At the DFT-PBEsol level, KAgSnF6 (F-43m) shows an ε_∞ (isotropic average) of 2.366, a long-wavelength index of refraction (isotropic average) of 1.538 and an extraordinary minus ordinary refractive index of 0.000.
According to MACE-MPA-0+D3(BJ) (machine-learned potential), La2Ag2Ti3O10 (I4/mmm) has an atomic volume of 13 Å^3/atom. Measurements on it find a volume of 12.43 Å³/atom (diffraction).
According to SevenNet-0 (machine-learned potential), CuAlW2O8 (P2) has a lowest zone-center optical phonon frequency (negative if imaginary) of 87.44 cm⁻¹.
At the DFT-PBEsol level, ScInN2 (P4/mmm) (+2.4% strain applied along the [110] axis) shows a strain energy of 5.218 meV per atom and a uniaxial tensile stress (negative in compression) of 5.640 GPa.
According to DFT-PBEsol, BaSrZr2O6 (Amm2) (+2.4% uniaxial deformation along [001], cell otherwise fixed) (remark: doubtful) has a directional harmonic mean hole mass ⟨1/m_h*⟩⁻¹ of 1.470 m_e.
According to PBE+D3, Ge3SiO8 (R-3) (+0.8% strain applied along the [1-100] axis) has a conduction-band effective mass of 0.19 m_e.
According to DFT-PBEsol, a sheet of SnSeTe has a mean nearest-neighbour distance of 2.693 Å, a height difference Δz between the highest and lowest atoms of 5.505 Å, a lattice parameter a of 3.902 Å, a b-axis lattice constant of 6.047 Å and a Sn-site bond length averaged over the 6 nearest neighbours of 2.883 Å.
According to DFT-r2SCAN, CaTiMoO6 (P312) (+2% uniaxial strain along [0001]) has a lattice parameter a of 5.108 Å, a cell parameter along the c axis of 5.100 Å, a ρ of 4.033 g/cm3, a mean nearest-neighbour distance of 1.975 Å, a minimum first-shell distance around Mo of 1.916 Å and a maximum distance from Mo to its first-shell neighbors of 1.916 Å.
According to DFT-PBEsol, cubic V3Si has an electronic density of states near the Fermi level (within about 0.2 eV) of 1.491 states/eV per atom.
At the TPSS level, PbZn2 (P6_3/mmc) shows a calculated band gap of 0.0 eV.
At the DFT (LDA) level, SnGe3O8 (C2/m) (+0.5% strain applied along the [001] axis) shows a directional harmonic mean hole mass ⟨1/m_h*⟩⁻¹ of 1.318 m_e and a strain energy of 0.115 meV per atom.
At the PW91 level, AlSbO2Se2 (Cmmm) shows an electronic density of states near the Fermi level (within about 0.2 eV) of 0.355 states/eV per atom.
According to DFT-PBEsol, KMnSe2 (R3m) (remark: not the ground state) has a ρ of 4.472 g/cm3, a mean nearest-neighbour distance of 2.742 Å, a lattice parameter a of 3.789 Å, a cell parameter along the c axis of 22.58 Å and a Mn-site bond length averaged over the 6 nearest neighbours of 2.577 Å.
According to GFN1-xTB (tight binding), MoWS4 (P-6m2) (remark: doubtful: it relaxed to a cell whose proportions differ from the given one's by over 8%) has an atomic volume of 17 Å^3/atom.
At the DFT-r2SCAN level, ZrSSe (C2) shows a calculated band gap of 0.4 eV. In the lab, ZrSSe (P-3m1) shows a band gap of 1.46 eV (single crystal, n-type, approximate).
At the DFT-PBE level, a sheet of CdSn5O6 (remark: doubtful) shows an IP of 5.2 eV.
At the PBE+D3(BJ) level, zinc-blende SnGe shows a formation energy per atom of 0.0 eV/atom.
According to DFT-PBEsol, MgSnO3 (C2/m) has a Mg-site bond length averaged over the 4 nearest neighbours of 2.024 Å.
According to HSEsol, Cd3Mg3S5Se (Pmm2) has a calculated band gap of 1.5 eV.
According to DFT-PBEsol, CrMoN2 (Cm) ((100) in-plane biaxial strain of +2.4%) has an atomic volume of 9 Å^3/atom.
At the DFT-PBEsol level, MgZnGe2O6 (R3) shows a formation energy per atom of -2.0 eV/atom.
According to PET-MAD-S 1.6 (machine-learned potential), TaAs (P-6m2) ((0001) biaxial strain, ε_∥ = +3%, ε_⊥ = 0) has a strain energy of 29.82 meV per atom and a ⟨σ_∥⟩ (tension positive) of 9.091 GPa.
According to DFT-r2SCAN, Hg2Cd2SeTe3 (Pmmm) has an atomic volume of 27 Å^3/atom.
At the HSE06@PBE level, As2Sb2SeTe5 (Pm) ((001) in-plane biaxial strain of +1%) (remark: doubtful: the step to a band edge, which was taken from another method's bands, may not hold here) shows a calculated band gap of 0.3 eV.